Simulation summary

When a Sn-on-Pt substitution in 1T-platinum diselenide (1 in 9) is calculated with r2SCAN+rVV10, the N(E) within ~0.4 eV of E<sub>F</sub> is 0.111 states/eV per atom.
We ran HSE06 hybrid DFT on a Cl-on-O substitution (next to 6 Ba) in Ba<sub>3</sub>NiO<sub>4</sub> (R-3c, #167) (1 in 16) and found that its total spin moment m<sub>s</sub> of the cell is 7 μB.
When an O-on-N substitution in Sc<sub>8</sub>ZrN<sub>6</sub> (R-3, #148) (5.56% O) is calculated with HSE06 hybrid DFT (remark: doubtful: the average over energy may be far from the value at the Fermi level itself, and can even change the other way), the N(E) within ~0.4 eV of E<sub>F</sub> is 0.286 states/eV per atom.
We ran r2SCAN meta-GGA on Ta<sub>2</sub>W<sub>3</sub>C<sub>5</sub> (P-6m2, #187) and found that its cell parameter a is 2.959 angstrom and its unit cell dimension c is 14.26 angstrom.
When Hg<sub>3</sub>SSe<sub>2</sub> (Cmc2<sub>1</sub>, #36) is calculated with r2SCAN meta-GGA, the E<sub>f</sub> is -0.24 eV per atom.
When a Sb-on-N substitution in In<sub>4</sub>NP<sub>2</sub>As (Pmm2, #25) (1 in 4) is calculated with DFT (PBEsol), the N(E) within ~0.4 eV of E<sub>F</sub> is 0.075 states/eV per atom.
When Y6Sb5Se (C2/m) is calculated with DFT (PBEsol), the mean atomic volume is 27.7 Å3/atom.
We ran WC on neutral Al on the Cu site (site 2 of 2) in Ag<sub>3</sub>Cu<sub>2</sub>Al (P3m1, #156) (24-atom cell) and found that its N(E) within ~0.4 eV of E<sub>F</sub> is 0.297 states/eV per atom.
As measured, undoped Ca3Mn2O7 (Cmc21) has a band gap of 1.29 eV (polycrystal, 295 K, diffuse reflectance). We ran HSE06 hybrid DFT on a Cr-on-Mn substitution in orthorhombic Ca<sub>3</sub>Mn<sub>2</sub>O<sub>7</sub> (Cmc2<sub>1</sub>, #36) (1 in 8) (remark: not the ground state; doubtful) and found that its calculated largest gap near E<sub>F</sub> is 1.746 eV.
We ran HSE12s on a neutral C interstitial defect in Nb<sub>2</sub>VSi<sub>2</sub> (P4/mbm, #127) (30-atom cell) and found that its N(E) within ~0.4 eV of E<sub>F</sub> is 0.464 states/eV per atom.
When the (001) surface plane of LaPb (I4<sub>1</sub>/amd, #141) (11.0 Å film) is calculated with r2SCAN+SOC, the E<sub>vac</sub> − E<sub>F</sub> is 2.88 eV.
When WMo2ReS8 (Cm) is calculated with rev-vdW-DF2, the E<sub>f</sub> is -0.86 eV per atom.